First-principles data

Calculations on orthorhombic ScInTe3 (Cmc2_1, no. 36) with hybrid DFT (HSE06) yield a calculated smallest direct gap of 1.264 eV and a harmonic mean of the directional hole effective masses of 0.380 m0.

With DFT (r2SCAN), we obtain for the (100) facet of tetragonal BaIn2Te4 (I422, no. 97) (4.2 Å film) a calculated smallest direct gap of 2.025 eV.

Calculations on tetragonal NaTaN2 (I-42d, no. 122) with DFT (LDA) yield a calculated smallest direct gap of 2.770 eV.

With hybrid DFT (HSE06), we obtain for the (100) surface of AgInS2 (Pna21) (14.0 Å film) a calculated smallest direct gap of 1.750 eV. Measurements on bulk AgInS2 (Pna21) find a band gap of 1.98 eV (300 K, polarized electroreflectance).

With hybrid DFT (HSE06), we obtain for Cu2ZnSnSeTe3 (Cm) (remark: doubtful) a calculated smallest direct gap of 0.498 eV.

With DFT (r2SCAN), we obtain for a thin (110)-oriented layer of BeSnSb2 (about 11 Å thick (on the ordered crystal's own axes), with P for the outermost Sb) a calculated smallest direct gap of 0.308 eV.

With AM05, we obtain for KNbO3 (R-3) a calculated smallest direct gap of 3.960 eV.

With DFT (PBEsol), we obtain for orthorhombic RhGeTe (Pbca, no. 61) a calculated smallest direct gap of 0.331 eV.

With DFT (LDA), we obtain for the (001) facet of cubic stannic oxide (SnO2) (Fd-3m, no. 227) (11.2 Å film) a calculated smallest direct gap of 1.119 eV. Experiment gives bulk SnO2 (P42/mnm) a band gap of 3.5 eV (approximate).

Calculations on the (11-20) facet of rhombohedral Na2Li2SrP2 (R-3m, no. 166) (4.4 Å film) with DFT (PBEsol) yield a calculated smallest direct gap of 0.554 eV.

Calculations on the (110) facet of orthorhombic gallium niobate (GaNbO4) (Pnc2, no. 30) (8.5 Å film) with TASK yield a calculated smallest direct gap of 4.116 eV.

With hybrid DFT (HSE06), we obtain for the (010) facet of monoclinic Bi3AsS3 (P2_1/m, no. 11) (4.1 Å film) a calculated smallest direct gap of 1.495 eV.

Calculations on a 2D sheet of rhombohedral Sn2PtS6 (R-3, no. 148) (2 layers) with rev-vdW-DF2 yield a calculated smallest direct gap of 1.719 eV.

Calculations on a sheet of NbOBr2 (P-1) (1 layer) with HSE12s yield a calculated smallest direct gap of 2.074 eV.

Calculations on a sheet of Bi2Sb3GaTe9 (Cm) (1 layer) with HSE06+D3(BJ) yield a calculated smallest direct gap of 0.895 eV.

Calculations on rhombohedral ordered ZnSe0.6Te0.4 (R3m, no. 160) with HSEsol yield a calculated smallest direct gap of 1.253 eV.

Calculations on trigonal Ca2SnTe3 (P-3m1, no. 164) with DFT (PBEsol) yield a calculated smallest direct gap of 1.193 eV.

With HISS, we obtain for the (100) facet of tetragonal Fr2TaOCl5 (I4mm, no. 107) (3.5 Å film) a calculated smallest direct gap of 4.917 eV.

With DFT (r2SCAN), we obtain for the (110) facet of monoclinic Sn3Se4 (C2/m, no. 12) (7.6 Å film) a calculated smallest direct gap of 0.783 eV.

Calculations on the (100) surface of MgHg2Zn2Te5 (I-4m2) (8.9 Å film) with HSEsol yield a calculated smallest direct gap of 1.711 eV.

Calculations on a 2D sheet of monoclinic HfPt3S8 (C2/m, no. 12) (1 layer) with rVV10 yield a calculated smallest direct gap of 1.073 eV.

With hybrid DFT (HSE06), we obtain for orthorhombic YWB4 (Pbam, no. 55) a calculated smallest direct gap of 0.611 eV.

Calculations on triclinic CsHIF7 (P-1, no. 2) with HSEsol+SOC yield a calculated smallest direct gap of 6.047 eV.

With HISS+SOC, we obtain for the (010) surface of CsNa2H2F (Immm) (11.5 Å film) a calculated smallest direct gap of 4.197 eV.

Calculations on monoclinic ZrSe2I2 (C2/m, no. 12) with HSE06+D3 yield a calculated smallest direct gap of 2.035 eV.

With sX-LDA, we obtain for the (110) surface of Rb2PdCl3I (Amm2) (6.2 Å film) a calculated smallest direct gap of 2.396 eV.

With hybrid DFT (HSE06), we obtain for the (110) facet of bialkali antimonide CsK2Sb (12.1 Å film) a calculated smallest direct gap of 0.888 eV. Experiment gives bulk CsK2Sb (Fm-3m) a band gap of 1.0 eV.

With r2SCAN+D3(BJ)-ATM, we obtain for the (100) facet of tetragonal Be3ZnO4 (I-42m, no. 121) (4.0 Å film) (remark: doubtful: the cells may differ in a second way, such as a distortion that only some of them made, so their differences needn't come from the stated change) a calculated smallest direct gap of 1.210 eV.

With HISS, we obtain for Mg2Al2Se3Te2 (P-3m1) a calculated smallest direct gap of 3.383 eV and a harmonic mean of the directional hole effective masses of 0.663 m0.

With DFT (PBEsol), we obtain for monoclinic Sc3NO3 (P2_1/m, no. 11) a calculated smallest direct gap of 1.116 eV.

With DFT (r2SCAN), we obtain for the (001) facet of orthorhombic GeSi2 (Pmna, no. 53) (11.0 Å film, hydrogen-capped) a calculated smallest direct gap of 1.149 eV.

Calculations on monoclinic WMoSe2Te2 (C2/m, no. 12) with GLLB-SC yield a calculated smallest direct gap of 1.442 eV.